Simulation summary

- cubic LaH2: r2SCAN meta-GGA cell volume per atom 15.2 Å³/atom; vs experiment: volume = 15.09 Å³/atom (diffraction)
- Ca3CdO4 (Pm-3m, No. 221): PET-OMAD-S (machine-learned potential) transverse elastic wave velocity in the polycrystal 3.878 km/s, θ_D^el 540.2 K
- CaF2 (Fm-3m), -3% biaxial strain in the (001) plane: DFT (PBEsol) cell volume per atom 12.8 Å³/atom; vs experiment: unstrained CaF2 (Fm-3m): volume = 13.59 Å³/atom (298 K, diffraction)
- half-Heusler TiCoSb (F-43m), at 4 GPa: r2SCAN meta-GGA (remark: without LO-TO splitting) ω_max(Γ) 275 cm⁻¹; vs experiment: TiCoSb (half-Heusler, F-43m) at ambient pressure: highest zone-centre phonon = 264 cm⁻¹ (300 K, Raman spectroscopy)
- CdCN2 (R-3m, No. 166): r2SCAN meta-GGA electron effective mass m* 0.67 m_e
- BeZnS2 (P3m1), +1% uniaxial strain along [0001]: PET-OMAD-S (machine-learned potential) cell volume per atom 16.8 Å³/atom
- ScGaAl2N4 (P4mm, No. 99): PBE0 theoretical electronic band gap 2.61 eV
- NaPF6 (Fm-3m), +3% biaxial strain in the (001) plane: CHGNet 0.3.0 (machine-learned potential) cell volume per atom 16.1 Å³/atom; vs experiment: unstrained NaPF6 (Fm-3m): volume = 13.79 Å³/atom (diffraction)
- NaLiCo2O4 (R-3m), 1 + 1 superlattice: DFT (PBEsol) electron effective mass m* 1.29 m_e
- beta-TeO3: DFT-LDA theoretical electronic band gap 1.43 eV; vs experiment: band gap = 3.25 eV (VF3-type rhombohedral (phase I, beta-TeO3), powder)
- Ni2AgSi (Fm-3m, No. 225): PET-OMat-S (machine-learned potential) C11 167.1 GPa, C12 167.9 GPa, C44 -14.22 GPa
- TiMoN (R3m, No. 160): RPBE theoretical electronic band gap 0.00 eV
- Mo3Ag (Cmmm, No. 65): DFT (PBE) formation energy 0.24 eV atom⁻¹
- Nb2HfCN2 (I4/mmm, No. 139): DFT (PBEsol) volumetric mass density 10.18 g/cm³, mean nearest-neighbor separation 2.209 Å, a-axis lattice constant 3.152 Å, unit-cell parameter c 13.28 Å, mean Nb-site bond distance (CN = 6) 2.224 Å
- K2PtBr4 (P4/mmm, No. 123), under biaxial strain of +2% in the (001) plane, other dimensions fixed: DFT-LDA theoretical electronic band gap 1.29 eV
- rock-salt PbTe (Fm-3m, No. 225): DFT-LDA B_0 49 GPa; vs experiment: bulk modulus = 39.8 GPa